SiTiV (I4/mmm, tetragonal); MACE-MPA-0 (machine-learned potential); V/N: 14.5 A^3/atom
NaAgAl2S4 (I-4), +1% biaxial strain in the (001) plane; CHGNet 0.3.0 (machine-learned potential); V/N: 22.3 A^3/atom
LiNaO₄Te (I4̄, tetragonal), +1.6% strain applied along the [110] axis; HSE06; V/N: 16.6 A^3/atom
Ba₂O₅RbTa (Immm, orthorhombic), -0.8% equibiaxial strain in (010); r²SCAN; V/N: 17.6 A^3/atom
InGa3AlAs2Sb3 (Cm); HSE06; V/N: 27.5 A^3/atom
BaIn₂P₂ (R3̄m, rhombohedral); GGA-PBEsol; V/N: 27.3 A^3/atom; vs lab value: BaIn2P2 (P21/m): volume 26.92 Å³/atom (90 K, diffraction)
GeIrRuTi (I4̄m2, tetragonal); HSE06; V/N: 14.0 A^3/atom
Li2ZnSiSe4 (I-4); GGA-PBEsol; V/N: 22.3 A^3/atom
InPS₄ (I4̄, tetragonal), +1% strain applied along the [001] axis; GGA-PBEsol; V/N: 23.8 A^3/atom; vs lab value: unstrained InPS4 (I-4): volume 23.87 Å³/atom (diffraction)
Al₂In₄P₃Sb₃ (P3m1, trigonal), +1.6% strain applied along the [112̄0] axis; r²SCAN+D3(BJ); V/N: 28.2 A^3/atom
wurtzite CdSe (P63mc), -1% biaxial strain in the (0001) plane; PET-OMat-S (machine-learned potential); V/N: 29.5 A^3/atom; vs lab value: unstrained CdSe (P63mc): volume 28.05 Å³/atom (diffraction)
Ga₂Se₃ (Cmc2₁, orthorhombic); rVV10; V/N: 24.5 A^3/atom; vs lab value: Ga2Se3 (Cc): volume 24.56 Å³/atom (diffraction)
Cd₃SeTe₂ (P6₃mc, hexagonal); SOGGA; V/N: 31.8 A^3/atom
C₂HfV₂ (R3̄m, rhombohedral); PET-OMAD-S (machine-learned potential); V/N: 11.3 A^3/atom
chalcopyrite As₂GeZn, +1.2% equibiaxial strain in (001); HSE06; V/N: 23.1 A^3/atom; vs lab value: unstrained As2GeZn (I-42d): volume 22.40 Å³/atom (diffraction)
Mg2SnGeP4 (I-4); SCAN+rVV10; V/N: 23.2 A^3/atom
AsCdGe₂MgP₃ (P1, triclinic), +3% strain applied along the [010] axis; PET-OMAD-S (machine-learned potential); V/N: 22.8 A^3/atom
Te₂Y (P4/nmm, tetragonal); r²SCAN+SOC; V/N: 29.3 A^3/atom
GaAl4NAs4 (Imm2), at 6 GPa; r²SCAN; V/N: 18.8 A^3/atom
CdMgP₄Sn₂ (I4̄, tetragonal); HISS; V/N: 24.8 A^3/atom
BaO₂Zn (Cmcm, orthorhombic), -0.5% equibiaxial strain in (001); GGA-PBEsol; V/N: 15.2 A^3/atom; vs lab value: unstrained BaO2Zn (P3121): volume 16.84 Å³/atom (diffraction)
PSr₂ (R3̄m, rhombohedral); LDA; V/N: 39.2 A^3/atom
tetradymite-type Sb₂SeTe₂, under 4 GPa pressure; vdW-DF3-opt2; V/N: 28.3 A^3/atom; vs lab value: Sb2SeTe2 (R-3m) at ambient pressure: volume 30.32 Å³/atom (302 K, diffraction)
Cl₄CuGa (I4̄, tetragonal), -2% equibiaxial strain in (001); r²SCAN; V/N: 24.6 A^3/atom; vs lab value: unstrained Cl4CuGa (P-42c): volume 24.90 Å³/atom (288 K, diffraction)
β-GaSe (P6₃/mmc, hexagonal); HSE06+D3; V/N: 25.1 A^3/atom; vs lab value: volume 24.13 Å³/atom (diffraction)
TiRhP (P-62m); revTPSS; V/N: 13.5 A^3/atom
Al₃As₆GaIn₂ (P3m1, trigonal); SOGGA; V/N: 24.3 A^3/atom
Be₂HgMg₂S₅ (I4̄m2, tetragonal), under 1.5 GPa pressure; GGA-PBEsol; V/N: 18.9 A^3/atom
AsCdP₃Sn₂Zn (P1, triclinic); MACE-MPA-0 (machine-learned potential); V/N: 25.4 A^3/atom
CdMg₂O₃ (P3̄m1, trigonal); GGA-PBEsol; V/N: 10.6 A^3/atom
CuNbNi₆ (Cmmm, orthorhombic), -1% equibiaxial strain in (001); PET-OMAD-S (machine-learned potential); V/N: 11.1 A^3/atom
AlGa₃N₃Sb (R3m, rhombohedral); PET-OMat-S (machine-learned potential); V/N: 15.2 A^3/atom